Simulation summary

GW (G0W0 from PBE) predicts that cubic SrF2 in #225 (+0.5% (110) biaxial strain) has a theoretical bandgap energy of 10.2 eV.
HSE06@PBE predicts that PbCdSe2 (lead cadmium selenide) in #160 has a theoretical bandgap energy of 1.5 eV.
DFT (LDA) predicts that SnZnSe2 (tin zinc selenide) in #99 (at 2 gigapascals) has a theoretical bandgap energy of 0.0 eV.
DFT-PBEsol gives K3MoF6 (potassium molybdenum fluoride) in #225 a theoretical bandgap energy of 1.3 eV.
HSE06@PBE predicts that GeSi2O6 in #5 ((100) biaxial strain, ε∥ = +1.6%, ε⊥ = 0) has a theoretical bandgap energy of 6.6 eV.
GW (G0W0 from LDA) gives B3 TiC a theoretical bandgap energy of 0.8 eV.
DFT-PBE predicts that GaAl4P5 in I-4m2 (+1% biaxial strain in the (001) plane, other dimensions held) has a theoretical bandgap energy of 1.6 eV.
PBE0 gives LaTeCl in #129 (uniaxial strain ∥ [110]: -2.4%) a theoretical bandgap energy of 1.7 eV.
DFT-HSE06 predicts that Sn2ZrSiGe4 in Pm has a theoretical bandgap energy of 0.4 eV.
DFT-PBEsol gives Cu3Se2 in P-421m a theoretical bandgap energy of 0.0 eV.
DFT-HSE06 gives Al2InGaS6 (aluminum indium gallium sulfide) in #187 (lattice parameters set to Sc2InGaS6 values) a theoretical bandgap energy of 0.9 eV.
DFT-PBEsol gives CuNi3In2 in P-6m2 a theoretical bandgap energy of 0.0 eV.
HSE06@PBE gives SnGeSiN4 in Pm (+5.4% shear strain between [010] and [001]) a theoretical bandgap energy of 2.8 eV.
DFT-HSE06 gives Lu3NTe3 in #189 a theoretical bandgap energy of 0.7 eV.
DFT-PBE gives periclase (MgO) (uniaxial strain ∥ [110]: -1.5%) a theoretical bandgap energy of 4.5 eV. In experiments on unstrained MgO (Fm-3m), the band gap is 7.8 eV (direct).
DFT-r2SCAN gives CdMnS2 (cadmium manganese sulfide) in #122 a theoretical bandgap energy of 2.1 eV. Experiment gives Mn0.5Cd0.5S (alloy) an optical gap of 2.24 eV (powder, direct-gap plot, (αhν)^2, diffuse reflectance Tauc plot).
DFT-r2SCAN predicts that Pb3HfTi2S9 in Cmmm has a theoretical bandgap energy of 0.3 eV.
PBE0 predicts that ordered In0.25Al0.75N in #8 has a theoretical bandgap energy of 4.4 eV.
PBE+D3(BJ) predicts that Mo4SSe5Te2 in Pm has a theoretical bandgap energy of 0.5 eV.
optB88-vdW gives ordered Mo0.5W0.5Se2 in #187 a theoretical bandgap energy of 0.8 eV. As measured, Mo0.5W0.5Se2 (monolayer, P63/mmc) has an optical gap of 1.57 eV (monolayer, 300 K, photoluminescence).
DFT-r2SCAN gives the Ti-Ga compound Ti5Ga4 in #193 (-2.4% (0001) biaxial strain) a theoretical bandgap energy of 0.0 eV.
DFT-PBE gives LiMg6GaO8 (lithium magnesium gallium oxide) in #123 a theoretical bandgap energy of 2.4 eV.
DFT (LDA) predicts that the Zr-Au compound ZrAu in #221 (lattice parameters set to TiAu values) has a theoretical bandgap energy of 0.0 eV.
r2SCAN+SOC predicts that ordered W0.375Mo0.625N in #25 (Pmm2 ordered phase, 44% dissimilar pairs) has a theoretical bandgap energy of 0.0 eV.